Within GGA-PBEsol, MnFeTe2 [P-3m1] (-1% biaxial strain in the (0001) plane) is found to have a volume of 18.5 Å³ per atom.

Al4NiPt3 [R3, No. 146] was studied in MACE-MPA-0 (machine-learned potential), where its volume equals 14.2 Å³ per atom.

Within r²SCAN, AuCa2N [Fm-3m, No. 225] (under 5 GPa) is found to have a volume of 17.8 Å³ per atom. When AuCa2N (Cmcm) at ambient pressure is measured, the volume is 19.89 Å³/atom (diffraction).

Within SevenNet-l3i5 (machine-learned potential), InBSF4 [F-43m, No. 216] is found to have a volume of 13.8 Å³ per atom.

Ru4C3Si [R3, No. 146] was studied in GGA-PBEsol, where its volume equals 11.3 Å³ per atom.

In3AsSb2 [Imm2, No. 44] (uniaxially strained by +1.5% along [100]) was studied in GGA-PBE, where its volume equals 34.3 Å³ per atom.

Within PET-OMat-S (machine-learned potential), niobium carbide [P-6m2, No. 187] is found to have a volume of 11.8 Å³ per atom. Experimentally, NbC (Fm-3m) has a volume of 11.16 Å³/atom (diffraction).

zinc telluride [F-43m, No. 216] was studied in PBE+D3, where its volume equals 28.8 Å³ per atom. In experiments on ZnTe (F-43m), the volume is 28.22 Å³/atom (diffraction).